r2SCAN+rVV10 gives Cd5GeBr12 (C2/m) an atomic volume of 29 Å³ per atom.
r2SCAN gives PtAuZn2 (I4/mmm) an atomic volume of 15 Å³ per atom.
r2SCAN+U predicts that Sm2CoPdO6 (P21/c) has an atomic volume of 12 Å³ per atom.
r2SCAN gives Mn5Ir (Cmmm) an atomic volume of 14 Å³ per atom.
r2SCAN predicts that Ra2ScTaO6 (Fm-3m) has an atomic volume of 14 Å³ per atom.
r2SCAN+rVV10 gives C4H7N3O (P21/c) an atomic volume of 8 Å³ per atom. Measurements on it find a volume of 8.95 Å³/atom (150 K, diffraction).
r2SCAN predicts that CaPd3Bi2 (C2/m) has an atomic volume of 22 Å³ per atom.
r2SCAN predicts that Ca2ZnAl (P4/mmm) has an atomic volume of 25 Å³ per atom.